Computed values

crystal; symmetry; system; method; remark; result; lab value
Tl2AuCuO2; C2/m; -; PBEsol; doubtful; εs 15.8; -
FePt2Ni; P4/mmm, tetragonal; -; r2SCAN; -; "D(E) averaged from about 0.2 eV below to about 0.2 eV above EF 0.573 states/eV per atom; average Fermi velocity 4.349 10⁵ m/s; spin polarization near EF -53.68 %; largest local spin magnetic moment μ_spin 3.446 μ_B"; -
α-sodium disulfide; -; -; LDA; doubtful: it includes the strain energy of another functional's geometry; E_f -0.93 eV atom⁻¹; formation enthalpy -397 kJ/mol for Na2S2, or -1.029 eV/atom (298 K)
GaAlN2; P3m1; +4.5% shear strain between [0001] and [1-100]; PET-OMAD-S (machine-learned potential); -; "strain energy 6.496 meV atom⁻¹; stress in shear 4.222 GPa"; -
ordered Sn0.25Ge0.25Si0.5O2; Cmm2, orthorhombic; under uniaxial strain of +3.6% in the [100] direction, other dimensions fixed; PBEsol; -; theoretical energy gap 2.03 eV; -
ordered Hf0.25Zr0.25Ti0.5N; C2/m, monoclinic; -; LDA; -; D(E) averaged from about 0.2 eV below to about 0.2 eV above EF 0.391 states/eV per atom; -
MnCo4Ni3; P-4m2, tetragonal; -; PBEsol; -; "D(E) averaged from about 0.2 eV below to about 0.2 eV above EF 1.128 states/eV per atom; spin polarization near EF -39.39 %; largest local spin magnetic moment μ_spin 2.886 μ_B"; -
CoAl4; C2/m, monoclinic; P = 10 GPa; PBE; -; D(E) averaged from about 0.2 eV below to about 0.2 eV above EF 0.404 states/eV per atom; -
ordered PbS0.25Se0.75; Pm, monoclinic; P = 2 GPa; rev-vdW-DF2; doubtful; electron band mass 0.17 m₀; -
Zn2SSe; P-4m2; -; PBEsol; -; E_f -0.74 eV atom⁻¹; -
Cd7S3Se2Te2; Imm2, orthorhombic; -1% (010) biaxial strain; PBE; -; electron band mass 0.07 m₀; -
calcium magnesium silicide; Pnma, orthorhombic; ε_[001] = +1.6%, uniaxial; PBE; -; lowest q = 0 optical phonon frequency ν_opt (minus sign if imaginary) 120.5 cm-1; -
MoTe4Br; -; sheet, uniaxially strained in-plane by +2%, normal to a shortest lattice vector; r2SCAN; without LO-TO splitting; maximum zone-center phonon frequency (no LO-TO splitting) 279 cm-1; -
B20 RuGe; -; -; BLYP; -; E_f -0.08 eV atom⁻¹; -
MnFeCo3Ni3; P-4m2, tetragonal; +2% (001) biaxial strain; PBEsol; -; theoretical energy gap 0.00 eV; -
Ge7C; P-43m, cubic; -1.5% (001) biaxial strain; PBEsol; -; mean atomic volume 19.5 Å^3/atom; -
Au2Cu2In3Sn; Pmm2, orthorhombic; -; SevenNet-0 (machine-learned potential); -; mean atomic volume 20.2 Å^3/atom; -
ordered PbS0.5Se0.5; R-3m, rhombohedral; P = 2 GPa; LDA; -; theoretical minimum vertical band gap 0.212 eV; PbS0.5Se0.5 (alloy, Fm-3m) at ambient pressure: band gap 0.33 eV (300 K)
HfTi3O8; Cm; -1% biaxial strain in the (100) plane; PBEsol; -; "largest Ti–ligand distance in the first coordination shell 2.292 Å; (100) out-of-plane strain 1.230 %"; -
CsSnI2Br; Imma, orthorhombic; chemically ordered, C2/m; PBEsol; -; mean atomic volume 43.4 Å^3/atom; -
ordered ZnSn0.5Ge0.5O3; R3, rhombohedral; ε_[0001] = -1.5%, uniaxial; PBEsol; doubtful; harmonic average of the effective mass of holes over crystal directions 3.118 m₀; -
Ba3LuV2O9; P63/mmc, hexagonal; -; PBE+U; -; net magnetization 0.07 Bohr magnetons per atom; -
MnP-type nickel monosilicide; Pnma, orthorhombic; -; PBEsol; -; mean atomic volume 11.8 Å^3/atom; volume 12.09 Å³/atom (diffraction)
TaWAs2; Pmm2; -; PBEsol; without LO-TO splitting; maximum zone-center phonon frequency (no LO-TO splitting) 272 cm-1; -